r2SCAN+SOC gives Ta4W2Mo3 (P-3m1, #164) a cell volume per atom of 16.6 Å³ per atom. HSEsol+SOC predicts that Zn2Ge2Bi3As (C2, #5) has a cell volume per atom of 28.4 Å³ per atom. AM05+U gives CdZnS2 (R3m) a cell volume per atom of 21.7 Å³ per atom. hybrid DFT (HSE06) predicts that Cs4MoWO4S4 (C2) has a cell volume per atom of 30.6 Å³ per atom. SG4 predicts that B2AsSb (R3m) has a cell volume per atom of 15.6 Å³ per atom. DFT (r2SCAN) predicts that SrAu2GaSn (Imm2, #44) has a cell volume per atom of 23.2 Å³ per atom. Stillinger-Weber (force field) predicts that Hg3Se2Te (P3m1, #156) has a cell volume per atom of 29.9 Å³ per atom. r2SCAN+D3(BJ)-ATM predicts that Sr8N4Se (F-43m, #216) has a cell volume per atom of 28.0 Å³ per atom. PET-OMat-S (machine-learned potential) gives Mg2Sc2Au3Zn (P-4m2) a cell volume per atom of 18.5 Å³ per atom. DFT (PBEsol) gives Ba2SH2 (P-3m1, #164) (at p = 4.5 GPa) a cell volume per atom of 22.4 Å³ per atom. PET-OMAD-S (machine-learned potential) predicts that AuIn2Sn2Sb (R-3m) has a cell volume per atom of 25.0 Å³ per atom. DFT-LDA predicts that dilithium oxide (Fm-3m, #225) (-1.5% (110) biaxial strain) has a cell volume per atom of 7.4 Å³ per atom. In the lab, unstrained Li2O (Fm-3m) shows a volume of 8.18 Å³/atom (diffraction).